Computed values

potassium dichloroiodate(I) (KICl$_{2}$) (R-3m); r2SCAN; V/N 32 Å3/atom [experiment: KICl2 (P21/c): volume 33.47 Å³/atom (diffraction)]
Na2BeO2 (I4/mmm); SevenNet-l3i5 (machine-learned potential); lowest zone-center optical phonon frequency (negative if imaginary) 125.1 cm-1
strontium magnesium nitride (SrMg$_{2}$N$_{2}$) (P-3m1); PBE; calculated direct gap E$_{g}$,dir 1.806 eV
BAlN$_{2}$ (P-4m2); PBEsol; lowest zone-center optical phonon frequency (negative if imaginary) 423.5 cm-1; mean clamped-ion dielectric constant 4.860; average κ$_{L}$ at 300 K 117.2 W m-1 K-1; κ$_{L}$ perpendicular to c at 300 K 124.5 W m-1 K-1; lattice thermal conductivity in the c direction at 300 K 102.5 W m-1 K-1; orientation-averaged phonon thermal conductivity at 300 K for isotopically pure material 120.0 W m-1 K-1
K$_{4}$Cl$_{3}$F (Pm-3m); PET-OMAD-S (machine-learned potential); V/N 28 Å3/atom
1T-tin(IV) sulfide, -1% biaxial strain in the (0001) plane; r²SCAN+D3(BJ); V/N 23 Å3/atom
rock-salt calcium monoselenide, +1.5% uniaxial strain along [001]; PBEsol; D$_{calc}$ 3.873 g/cm^3; mean nearest-neighbour (NN) spacing 2.928 angstrom; distance from calcium to the closest atom in its first coordination shell 2.928 angstrom; longest center-to-vertex distance in the Ca coordination polyhedron 2.978 angstrom; average lateral strain -0.203 % [experiment: unstrained CaSe (Fm-3m): density 3.82 g/cm³]
Nb-Al compound NbAl (P-3m1); SevenNet-l3i5 (machine-learned potential); lowest zone-center optical phonon frequency (negative if imaginary) 22.74 cm-1
HfNiGe (F-43m), -3.6% biaxial strain in the (001) plane; PBE; harmonic average of the effective mass of holes over crystal directions 0.487 m₀; E(ε) − E(0) 39.73 meV per atom; average in-plane stress (tensile positive) -11.22 GPa
Hf$_{2}$TiC$_{2}$N (P-3m1); SevenNet-l3i5 (machine-learned potential) (remark: without LO-TO splitting); maximum zone-center phonon frequency (no LO-TO splitting) 631 cm-1
HgZn$_{2}$Se$_{2}$Te (P3m1); Stillinger-Weber (force field); V/N 26 Å3/atom
Mo-Ru-Co compound MoRuCo$_{2}$ (P4/mmm); PBE; lowest zone-center optical phonon frequency (negative if imaginary) 138.8 cm-1